Crystal & Space group & System & Theory & Remark & Calculated E$_{g}$ [eV] & experiment \\
\hline
ScTi2Ru3 & P4/mmm & (110) surface, 8.7 Å film & HISS & - & 0.00 & - \\
MgYPdAu & - & slab model of the (110) surface, around 12 angstroms thick, outermost gold swapped out for copper & HSE & - & 0.00 & - \\
AgCuIn$_{2}$Se$_{4}$ & I$\bar{4}$2m, No. 121 & (1 0 0) slab, d$_{slab}$ = 14.8 Å & HSE & - & 0.83 & AgCuIn2Se4 (alloy, I-42d): band gap = 1.14 eV (film, optical absorption) \\
SrCdAsI & R-3m & sheet, 2 layers & optB88-vdW & - & 0.68 & - \\
TbPtSb & F-43m & - & HSE & doubtful & 0.81 & - \\
MnSi$_{2}$ & I4/mmm, No. 139 & (0 0 1) slab, d$_{slab}$ = 14.6 Å & HISS & - & 0.00 & - \\
alpha-TeVO4 & P21/c & (001) surface, 12.1 Å film & HSE & - & 2.78 & - \\
BaNiCu$_{2}$ & R$\bar{3}$m, No. 166 & (11$\bar{2}$0) slab, d$_{slab}$ = 6.2 Å & HISS & - & 0.00 & - \\
Y5CuGa4 & P4/mmm & - & HSE & - & 0.00 & - \\
InGaSb$_{2}$ & Pmc2$_{1}$, No. 26 & (1 1 0) slab, d$_{slab}$ = 11.6 Å & MS2 & - & 0.64 & bulk Ga0.5In0.5Sb (alloy, F-43m): band gap = 0.43 eV \\
Cs2PbF6 & P-3m1 & - & HSE & - & 5.95 & - \\
Pd$_{4}$Au$_{3}$ & - & slab model of the (001) surface, ~10 Å thick ({110} of the parent cubic lattice) & GGA-PBEsol & - & 0.00 & - \\